{"compound": "monoclinic copper difluoride", "method": "OFR2", "spin moment of Cu [μB]": 0.66, "experiment": "ordered moment 0.75 μB (monoclinic distorted rutile, for Cu, neutron powder diffraction)"}
{"compound": "rock-salt europous oxide", "method": "LDA", "volume [Å³ per atom]": 15, "experiment": "volume 17.01 Å³/atom (diffraction)"}
{"compound": "PGO (Pb₅Ge₃O₁₁)", "space_group": "P3, No. 143", "method": "optB86b-vdW", "bulk modulus [GPa]": 39, "experiment": "bulk modulus 39.44 GPa (trigonal, single crystal, 298 K, Hill average of single-crystal constants, adiabatic, resonance)"}
{"compound": "AlO(OH)", "space_group": "Pmn21", "method": "r2SCAN+rVV10", "elastic constant C33 [GPa]": 375, "elastic constant C44 [GPa]": 179, "elastic constant C66 [GPa]": 135}
{"compound": "osmium diselenide (OsSe₂)", "space_group": "Pa3̄, No. 205", "method": "HSE06, corrected for spin-orbit coupling", "calculated least direct gap [eV]": 0.61}
{"compound": "Y2Fe14B", "space_group": "P42/mnm", "method": "r2SCAN+rVV10", "longitudinal speed of sound [km/s]": 6.09, "transverse speed of sound [km/s]": 3.40, "Debye temperature [K]": 476, "experiment": "Debye temperature 429 K (298 K)"}
{"compound": "dicalcium cuprate (Ca₂CuO₃)", "space_group": "Immm, No. 71", "method": "RPBE, Reuss's bound, as under hydrostatic pressure", "bulk modulus [GPa]": 96}
{"compound": "aluminum chloride oxide (AlOCl)", "space_group": "Pmmn, No. 59", "method": "MS2", "formation energy [eV per atom]": -2.5, "experiment": "formation enthalpy -794.8 kJ/mol (powder, 298 K, solution calorimetry)"}
{"compound": "NiWO4", "space_group": "P2/c", "method": "AM05", "remark": "without LO-TO splitting", "highest zone-center phonon frequency [cm⁻¹]": 823, "experiment": "highest zone-centre phonon 887 cm⁻¹ (powder, Raman scattering)"}
{"compound": "hafnium tin carbide MAX phase", "method": "vdW-DF-cx", "isotropic shear modulus [GPa]": 92.7, "isotropic Young's modulus [GPa]": 231, "isotropic Poisson's ratio": 0.245, "elastic constant C11 [GPa]": 258, "elastic constant C12 [GPa]": 69.4, "elastic constant C13 [GPa]": 112, "experiment": "Young's modulus 237 GPa"}
{"compound": "filled skutterudite CeP₁₂Ru₄", "method": "optB86b-vdW", "net magnetic moment [μB per atom]": 0.0}
{"compound": "ThCr2Si2-type As₂BaPd₂", "space_group": "I4/mmm, No. 139", "method": "revTPSS", "lattice constant a [Å]": 4.460, "lattice constant c [Å]": 10.426, "experiment": "a = 4.489, c = 10.322 Å (ThCr2Si2-type tetragonal, single crystal, 300 K, powder X-ray diffraction)"}
{"compound": "fluorite-type AuGa₂", "method": "BEEF-vdW", "formation energy [eV per atom]": -0.2}
{"compound": "potassium fluoride (KF)", "space_group": "Fm3̄m, No. 225", "method": "HSE06", "remark": "of the electrons alone, at long wavelengths", "refractive index": 1.37, "birefringence": 0.000, "experiment": "refractive index 1.36 (rocksalt, single crystal)"}
{"compound": "alamosite (lead(II) metasilicate)", "method": "r2SCANh", "calculated band gap [eV]": 4.2}
{"compound": "NbFeSb", "space_group": "F-43m", "method": "B3LYP", "isotropic shear modulus [GPa]": 80.4, "isotropic Young's modulus [GPa]": 208, "isotropic Poisson's ratio": 0.295, "elastic constant C11 [GPa]": 323, "elastic constant C12 [GPa]": 92.3, "elastic constant C13 [GPa]": 92.3}
{"compound": "MAX-phase CGeV₂", "method": "LAK", "volume [Å³ per atom]": 12}
{"compound": "buetschliite (C₂CaK₂O₆)", "method": "r2SCAN", "isotropic shear modulus [GPa]": 24.3, "isotropic Young's modulus [GPa]": 63.4, "isotropic Poisson's ratio": 0.301, "elastic constant C11 [GPa]": 130, "elastic constant C12 [GPa]": 41.1, "elastic constant C13 [GPa]": 32.5}
{"compound": "B2 CuZn", "method": "HSE06+D3", "elastic constant C33 [GPa]": 153, "elastic constant C44 [GPa]": 114, "elastic constant C66 [GPa]": 114, "experiment": "C44 82.4 GPa (experiment)"}
{"compound": "InNaTe₂", "space_group": "I4/mcm, No. 140", "system": "using the r2SCAN-rVV10 relaxed structure", "method": "evGW0", "calculated band gap [eV]": 1.8}
{"compound": "defect chalcopyrite HgIn₂Te₄", "method": "AM05", "volume [Å³ per atom]": 35, "experiment": "volume 33.81 Å³/atom (diffraction)"}
{"compound": "spinel zinc iron oxide", "space_group": "Fd3̄m, No. 227", "method": "r2SCAN", "calculated least direct gap [eV]": 1.31, "experiment": "smallest direct gap 2.33 eV (spinel, ceramic, optical, partially inverted spinel, diffuse reflectance)"}
{"compound": "Bi₆Cu₃IS₁₀", "space_group": "Pnma, No. 62", "method": "HSE06+D3", "lattice constant a [Å]": 17.114, "lattice constant b [Å]": 3.936, "lattice constant c [Å]": 26.843, "experiment": "a = 17.476, b = 4.008, c = 27.391 Å (296 K, diffraction, on the paper's own axes)"}
{"compound": "silver gallium ditelluride (AgGaTe₂)", "space_group": "I4̄2d, No. 122", "method": "optB86b-vdW", "remark": "without LO-TO splitting", "highest zone-center phonon frequency [cm⁻¹]": 196}
{"compound": "tetragonal triuranium silicide", "method": "optB86b-vdW", "net magnetic moment [μB per atom]": 0.0}
{"compound": "AuBe5-type ZrNi5", "space_group": "F-43m", "method": "PBEsol", "formation energy [eV per atom]": -0.3, "experiment": "formation enthalpy -0.3625 eV/atom (powder, calorimetry)"}
{"compound": "cadmium monoantimonide (CdSb)", "space_group": "Pbca, No. 61", "method": "r2SCAN+D4", "static dielectric constant": 29, "experiment": "static permittivity 16.4"}
{"compound": "bcc elemental barium", "method": "r2SCAN+D3", "volume [Å³ per atom]": 63, "experiment": "volume 62.50 Å³/atom (5 K, diffraction)"}
{"compound": "TlAgTe2", "space_group": "I-4m2", "method": "B3LYP", "volume [Å³ per atom]": 33, "experiment": "volume 29.23 Å³/atom (diffraction)"}
{"compound": "gallium bromide (GaBr₃)", "space_group": "P2₁/c, No. 14", "method": "HSEsol", "calculated least direct gap [eV]": 4.63}
{"compound": "zinc chromite (ZnCr₂O₄)", "space_group": "Fd3̄m, No. 227", "method": "r2SCAN+rVV10", "isotropic shear modulus [GPa]": 74.7, "isotropic Young's modulus [GPa]": 200, "isotropic Poisson's ratio": 0.338, "elastic constant C11 [GPa]": 282, "elastic constant C12 [GPa]": 166, "elastic constant C13 [GPa]": 166}
{"compound": "AlB2-type holmium diboride", "method": "SCAN", "volume [Å³ per atom]": 12, "experiment": "volume 11.85 Å³/atom (diffraction)"}